| crystal | space group | case | theory | remark | result | experimental value |
|---|---|---|---|---|---|---|
| Y2RhPd | Fm-3m | - | PET-MAD-S 1.6 (machine-learned potential) | - | atomic volume 20.7 Å³/atom | - |
| TaNb3CN | Imm2 | - | DFT-HSE06 | - | electronic density of states near the Fermi level (within about 0.2 eV) 0.615 states/eV per atom | - |
| Ti2NbMoN2 | Imm2 | - | DFT (LDA) | - | electronic density of states near the Fermi level (within about 0.2 eV) 0.876 states/eV per atom | - |
| AgTlTe2 | C2/m | - | GAM | doubtful: this method may have relaxed the cell to another structure than the given one | atomic volume 34.1 Å³/atom | AgTlTe2 (I-4m2): volume 29.23 Å³/atom (diffraction) |
| ZrNb3C3 | R3m | at 4.5 GPa | PET-OMat-S (machine-learned potential) | without LO-TO splitting | top zone-centre optical mode 648 cm-1 | - |
| RhCu4Al5 | P4/m | - | PET-OMAD-S (machine-learned potential) | doubtful: it relaxed to a cell whose proportions differ from the given one's by over 8% | heat of formation -0.38 eV per atom | - |
| MnSeF | P3m1 | +2.25% shear strain between [11-20] and [1-100] | DFT-r2SCAN | - | electronic density of states near the Fermi level (within about 0.2 eV) 0.327 states/eV per atom; average Fermi velocity 3.190 10⁵ m/s; spin polarization near E_F 99.98 %; maximum local spin moment 3.974 μ_B | - |
| RbLuS2 | P63/mmc | - | DFT-PBEsol | without LO-TO splitting | top zone-centre optical mode 287 cm-1 | - |
| Cd5SSeTe3 | R3m | -1.6% uniaxial deformation along [0001] | DFT-PBEsol | without LO-TO splitting | top zone-centre optical mode 272 cm-1 | - |
| Rb2Li2MgZnSe4 | C222 | - | mBEEF | - | atomic volume 25.8 Å³/atom | - |
| Ni2Te | Cmcm | +1% biaxial strain in the (010) plane | PBEsol+DMFT | - | calculated band gap 0.00 eV | - |
| MgScAlS4 | Imma | - | PET-OMAD-S (machine-learned potential) | - | bulk modulus B_0 82 GPa | - |
| Mg3Y4Al | P4/mmm | - | MACE-MPA-0 (machine-learned potential) | - | Hill shear modulus 28.07 GPa; isotropic Young's modulus in the Voigt–Reuss–Hill (VRH) scheme 69.89 GPa; c11 65.43 GPa; c12 36.12 GPa; c13 36.73 GPa; c33 61.33 GPa | - |
| MgCdSeS | P1 | - | DFT-r2SCAN | - | static dielectric constant κ 9.3 | - |
| BNbO4 | F-43m | +2% biaxial strain in the (001) plane | DFT-PBEsol | - | strain energy 5.237 meV per atom; ⟨σ_∥⟩ (tension positive) 2.301 GPa | - |
| Hf6Te3Se | Amm2 | - | r2SCAN+rVV10 | doubtful: it includes the strain energy of another functional's geometry | mixing energy relative to Hf3Te2 and Hf3Se2 in the I4/mmm structure 8.972 meV per atom | - |